DFT results

In experiments on SrSiN2 (P21/c), the volume is 13.71 Å³/atom (150 K, diffraction). SrSiN<sub>2</sub> (I-42d, No. 122) was studied in DFT-LDA, where its volume equals 13 Å³/atom.
BeZnS<sub>2</sub> (Pmn2<sub>1</sub>, No. 31) was studied in r²SCAN+SOC, where its volume equals 17 Å³/atom.
Within HSE03, NbV<sub>3</sub>O<sub>10</sub> (P1, No. 1) is found to have a volume of 19 Å³/atom.
When unstrained SiC (P63mc) is measured, the volume is 10.34 Å³/atom (diffraction). Within DFT (r2SCAN), wurtzite silicon carbide (uniaxial strain ∥ [11-20]: -0.5%) is found to have a volume of 10 Å³/atom.
As measured, ZrSi (Cmcm) has a volume of 17.49 Å³/atom (diffraction). Within OFR2, CrB-type zirconium monosilicide is found to have a volume of 17 Å³/atom.
CdCo<sub>2</sub>P<sub>2</sub> (I4/mmm, No. 139) was studied in DFT (r2SCAN), where its volume equals 13 Å³/atom.
Experiment gives MgO (Fm-3m) a volume of 9.31 Å³/atom (296 K, diffraction). Within DFT (r2SCAN), magnesium oxide (MgO) (P3m1, No. 156) is found to have a volume of 12 Å³/atom.
Within hybrid DFT (HSE06), LaTaN<sub>2</sub>O (Pmc2<sub>1</sub>, No. 26) is found to have a volume of 13 Å³/atom.
Within hybrid DFT (HSE06), Cr4C5 (I4/m) is found to have a volume of 8 Å³/atom.
GaAl3AsSb3 (Amm2) (at 1 GPa) was studied in DFT (PBEsol), where its volume equals 27 Å³/atom.
GeSn<sub>6</sub>C (P3m1, No. 156) was studied in HSE12s, where its volume equals 28 Å³/atom.
SrIrCuZn (R3m, No. 160) was studied in DFT (r2SCAN), where its volume equals 21 Å³/atom.
Within DFT-LDA, ZrNi<sub>4</sub>Ag (F-43m, No. 216) (under biaxial strain of -1.2% in the (001) plane) is found to have a volume of 12 Å³/atom.
ZrTa<sub>2</sub>Si<sub>2</sub> (P4/mbm, No. 127) was studied in rVV10, where its volume equals 17 Å³/atom.
Within SCAN, MgY3N (Pm-3m) is found to have a volume of 23 Å³/atom.
Within r²SCANh, CsTlY<sub>2</sub>Se<sub>4</sub> (P-6m2, No. 187) is found to have a volume of 31 Å³/atom.
Sn<sub>2</sub>OFBr (Cmme, No. 67) was studied in SevenNet-l3i5+D3(BJ) (machine-learned potential), where its volume equals 20 Å³/atom.
barium germanate (BaGeO<sub>3</sub>) (R-3, No. 148) (under biaxial strain of +0.5% in the (11-20) plane) was studied in DFT (PBEsol), where its volume equals 14 Å³/atom.
ZnCd<sub>4</sub>S<sub>2</sub>Se<sub>3</sub> (R3m, No. 160) (under biaxial strain of +2% in the (0001) plane) was studied in DFT (r2SCAN), where its volume equals 27 Å³/atom.
Within DFT (PBEsol), W<sub>3</sub>S<sub>8</sub>O (Cmmm, No. 65) (pressurized to 6 GPa) is found to have a volume of 24 Å³/atom.
InAlSb<sub>2</sub> (Pmm2, No. 25) was studied in DFT (PBEsol), where its volume equals 32 Å³/atom.
Within DFT-LDA, NaCaScF6 (P3) is found to have a volume of 11 Å³/atom.
Within PET-MAD-S 1.6 (machine-learned potential), Sr<sub>5</sub>CaGa<sub>4</sub>As<sub>8</sub> (C2, No. 5) is found to have a volume of 26 Å³/atom.
Rb<sub>2</sub>HgGeSe<sub>4</sub> (I-42m, No. 121) was studied in DFT (PBEsol), where its volume equals 29 Å³/atom.
WNbC<sub>2</sub> (Pmm2, No. 25) was studied in r²SCAN+rVV10, where its volume equals 11 Å³/atom.
MoCuNi2 (I4/mmm) was studied in WC, where its volume equals 12 Å³/atom.
Within PET-OMat-S (machine-learned potential), SrMg<sub>2</sub>Cu<sub>2</sub> (Fmmm, No. 69) is found to have a volume of 22 Å³/atom.
Within DFT (r2SCAN), ScZn<sub>3</sub>InO<sub>6</sub> (R3m, No. 160) is found to have a volume of 12 Å³/atom.
Ge<sub>4</sub>S<sub>3</sub>Se (I4/mmm, No. 139) was studied in r²SCAN+SOC, where its volume equals 20 Å³/atom.
AlB<sub>7</sub>N<sub>8</sub> (P3m1, No. 156) (under biaxial strain of -1% in the (0001) plane) was studied in GFN1-xTB (tight binding), where its volume equals 6 Å³/atom.
Within OFR2, PtPdSi<sub>4</sub> (P4/mmm, No. 123) (pressurized to 15 GPa) is found to have a volume of 15 Å³/atom.
Within DFT (PBEsol), Ce3CoSn (Pm-3m) is found to have a volume of 26 Å³/atom.